Compound, Space group, experiment, Functional, Remark, Result
NaLa5Te8, I-4, -, HSE06 hybrid DFT, -, "BTE-calculated a-axis lattice thermal conductivity κL at T = 300 K at the HSE06 level 0.94 W/(m K); lattice thermal conductivity along the b axis at 300 K from the Boltzmann transport equation with HSE06 0.94 W/(m K); BTE-predicted c-direction phonon thermal conductivity κph at 300 K in HSE06 1.01 W/(m K); mean free path above which phonons carry half of the heat at 300 K (Boltzmann transport, HSE06) 13.9 nm; average isotopically pure lattice thermal conductivity at 300 K (BTE, HSE06) 0.96 W/(m K); fraction of the scattering of heat-carrying phonons arising from four-phonon (4ph) processes in an HSE06 Boltzmann transport calculation at 300 K 11.0 %"
Hf4N3, C2/m, -, r2SCAN meta-GGA, -, "rms electron velocity at the Fermi level 4.95 10⁵ m/s; plasma frequency ωp along a 3.44 eV; ωp,b 4.30 eV; c-axis plasma energy ħω_p 4.42 eV"
Zr2MnFe3, R-3m, -, r2SCAN meta-GGA, -, theoretical density 7.41 g/cm3; energy relative to competing phases 5 meV/atom; cohesive energy per atom 4.95 eV/atom; total DOS at the Fermi energy 0.34 per eV per atom
TiVP, Pnma, -, "phonons alone in r2SCAN, at 300 K", -, "electron MFP at 300 K (r²SCAN, incl. SOC correction if any) 7.1 nm; phonon-limited electrical resistivity at 300 K (r2SCAN, including any spin-orbit correction) 34.00 μΩ-cm"
ScIrSi2, Pnma, -, r2SCAN meta-GGA, -, mean atomic volume 16.7 Å³/atom
alpha-magnesium pyrovanadate, P21/c, volume = 11.74 Å³/atom (diffraction), r2SCAN+rVV10, -, mean atomic volume 11.6 Å³/atom
LiGeSbSe3, P1, -, r2SCAN+rVV10, -, modulus of rigidity (G) 22 GPa; E 54 GPa
benjaminite Ag3Bi7S12, -, -, r2SCAN+rVV10, -, hole effective mass in the heaviest direction 0.89 m₀; VB1–VB2 splitting at the VBM 0.40 eV; minimum energy spacing between the highest and second-highest valence bands near the band edge 0.24 eV; splitting between the spin-up and spin-down valence band maxima 0.00 eV
Ba6PdAu2, Pnnm, -, r2SCAN meta-GGA, -, formation energy per atom -0.53 eV/atom
Ag2CuAsS4(110) surface, I-4, -, r2SCAN+rVV10, perhaps lowered by a distortion, surface energy γ 0.56 J m-2
ScTa2O6, P321, -, r2SCAN meta-GGA, -, theoretical density 8.05 g/cm3; energy relative to competing phases 101 meV/atom; cohesive energy per atom 7.29 eV/atom; total DOS at the Fermi energy 0.33 per eV per atom
chalcopyrite-type BeSiP2, -, -, Boltzmann equation in r2SCAN, -, "Wigner coherence term as a fraction of the total lattice thermal conductivity at 300 K (r2SCAN, Boltzmann transport) 0.39 %; ratio of maximum to minimum directional lattice thermal conductivity at 300 K from the Boltzmann transport equation with the r2SCAN functional 1.06; lattice thermal conductivity along the least conductive direction at 300 K (BTE, r2SCAN) 124.01 W/(m K); mean relative phonon linewidth at 300 K (r2SCAN) 0.2 %; average lattice thermal conductivity at 300 K from the Boltzmann transport equation with r2SCAN 126.51 W/(m K)"
FePtSbO6, P-31c, -, Boltzmann equation in r2SCAN+U, -, κC/(κP + κC) at T = 300 K (r2SCAN+U phonon BTE) 3.30 %; average phonon linewidth-to-frequency ratio at 300 K from the Boltzmann transport equation with r2SCAN+U 0.80 %
BaRh2Ga2(105) surface, I4/mmm, -, r2SCAN meta-GGA, -, surface energy γ 1.05 J m-2
La4GaTe3, P2/c, -, r2SCAN meta-GGA, -, mean atomic volume 34.0 Å³/atom
Dy2Ti2O7, Fd-3m, -, r2SCAN meta-GGA, 4f moments left out, net magnetization 0.00 Bohr magnetons per atom